Task: estimate the HISS result for monoclinic O2 Si1 [C2/m].
Answer: theoretical max. energy gap near E_F 8.296 eV and theoretical E_gap (HOMO-LUMO) 8.296 eV
In the lab, O2 Si1 (amorphous, fused silica) shows a band gap of 9.0 eV (298 K).

Task: estimate the r2SCAN+rVV10 result for Cr substituting for V in CaV2O4 [I41/amd] (1 in 8).
Answer: net spin magnetization integrated over the cell 1 μ_B and highest spin moment of any atom 2.551 μ_B

Task: estimate the r2SCAN+D3(BJ) result for a sheet of CuTeSeCl [P21/c] (1 layer).
Answer: cleavage energy 0.4 J/m^2

Task: estimate the DFT (PBEsol) result for Co4AgAl5 [P4/mmm].
Answer: unit-cell edge length a 2.815 angstrom and c 15.38 angstrom

Task: estimate the revTPSS result for Li2ClBr [P-4m2].
Answer: theoretical max. energy gap near E_F 5.578 eV and theoretical E_gap (HOMO-LUMO) 5.578 eV

Task: estimate the DFT (r2SCAN) result for O substituting for C in V4In2CN [P-3m1] (1 in 4).
Answer: unit-cell edge length a 3.015 angstrom, c 13.35 angstrom, mean dopant–neighbour distance over the 6 closest atoms 2.047 angstrom and volumetric strain based on volume per atom 0.099 %

Task: estimate the PET-OMAD-S (machine-learned potential) result for neutral Zr_Ta in tetragonal Ir2 Ta1 Zr1 [P4/mmm] (32-atom host supercell, chemical potentials taken from the elemental phases).
Answer: defect formation energy -0.2 eV

Q: What does DFT (PBEsol) give for the rhombohedral Ag2 Ga1 In1 Y4 (11-20) surface [R-3m] (d_slab = 12.8 Å)?
A: The surface energy is 1.1 J/m^2.

Task: estimate the r2SCAN+rVV10 result for orthorhombic Ga1 In2 Pt5 [Pbam] (remark: doubtful: it includes the strain energy of another functional's geometry).
Answer: mixing energy relative to Pt5Ga3 and Pt5In3 in the Pbam structure -6.805 meV per atom

Task: estimate the DFT-LDA result for the tetragonal Ba2 Zn1 (110) surface [I4/mmm] (d_slab = 14.3 Å) (remark: doubtful: it includes the strain energy of another functional's geometry).
Answer: surface energy 0.7 J/m^2

Q: What does DFT (r2SCAN) give for neutral Ge_Sn (site 1 of 2) in rhombohedral Ge3 Sn1 [R3m] (32-site supercell)?
A: The mean radial displacement of the defect's first coordination shell (positive outward) is -0.118 angstrom and the largest displacement of a host atom is 0.156 angstrom.

Q: What does DFT (r2SCAN) give for neutral v_Ba (5-fold site) in tetragonal Ba2 S1 [P4/nmm] (24-site supercell)?
A: The mean radial displacement of the defect's first coordination shell (positive outward) is 0.162 angstrom and the largest displacement of a host atom is 0.362 angstrom.

Task: estimate the DFT (r2SCAN) result for orthorhombic Co1 Ni6 Pt1 [Pmm2].
Answer: average volume per atom 11 Å^3/atom

Task: estimate the DFT (r2SCAN) result for neutral Va_V in cubic Os1 V1 [Pm-3m] (32-site supercell, μ_Os at the Os-rich limit).
Answer: defect formation energy 0.8 eV

Q: What does DFT (r2SCAN) give for Cd_Al (4-fold site) in orthorhombic Al1 La1 [Cmcm] (Cd doping level: 12.5%)?
A: The unit-cell edge length a is 9.457 angstrom, the b-axis lattice constant is 7.861 angstrom, the c is 5.785 angstrom, the mean dopant–neighbour distance over the 4 closest atoms is 2.850 angstrom and the volumetric strain based on volume per atom is 1.223 %.

Q: What does hybrid DFT (HSE06) give for the alpha-Sr2VO4 (100) surface (d_slab = 7.6 Å)?
A: The theoretical electronic band gap is 0.0 eV.
Measurements on Sr2VO4 (I4/mmm) find a band gap of 0.2 eV (film, optical conductivity).